Compound  Space group  System  Method  Remark  ΔEf [eV per atom]  measured
TaNbV3Mn  R3m, No. 160  -  MACE-MPA-0 (machine-learned potential)  -  -0.19  -
Sn3S4Se2  C2/m  C2/m order with 44% unlike pairs  PBE+D3(BJ)  -  -0.49  -
Cd6HgSeTe6  Cm, No. 8  -  r2SCAN  -  -0.53  -
InGa5N6  Cm, No. 8  -  rev-vdW-DF2  doubtful: it includes the strain energy of another functional's geometry  -0.42  -
Nb4N5  I4/m, No. 87  -  PET-OMAD-S (machine-learned potential)  -  -1.25  -
ilmenite-type LiNbO3  R-3  -  PBEsol  doubtful: it includes the strain energy of another functional's geometry  -2.62  LiNbO3 (R3c): formation enthalpy = -1338 kJ/mol, or -2.774 eV/atom
TiNiSi4  Amm2, No. 38  -  LAK  doubtful: it includes the strain energy of another functional's geometry  -0.03  -
Pb2BiTaO6  Amm2, No. 38  -  LDA  doubtful: it includes the strain energy of another functional's geometry  -1.88  -
InScO3  R-3c, No. 167  -  PBE  -  -2.42  -
La2Ti2O5S  P4/mmm  -  MACE-MPA-0 (machine-learned potential)  -  -3.00  -
As2GaAlN4  P3m1  -  SevenNet-l3i5 (machine-learned potential)  doubtful: it relaxed to a cell whose proportions differ from the given one's by over 8%  -0.12  -
SiO2  Pna2_1, No. 33  -  MACE-MPA-0 (machine-learned potential)  -  -2.98  SiO2 (alpha, P3121): formation enthalpy = -910.94 kJ/mol, or -3.1471 eV/atom (298 K)
BaCaHf2O6  P4/mmm, No. 123  -  PBE  -  -3.32  -
Y2HfO5  Cmcm, No. 63  -  PBE  -  -3.60  -
gamma-GeTe  Pnma  -  LDA  doubtful: it includes the strain energy of another functional's geometry  -0.07  GeTe (R3m): formation enthalpy = -0.257 eV per atom (at 298 K)
Sc4BN5  C2/m, No. 12  -  PBE  doubtful: it includes the strain energy of another functional's geometry  -1.11  -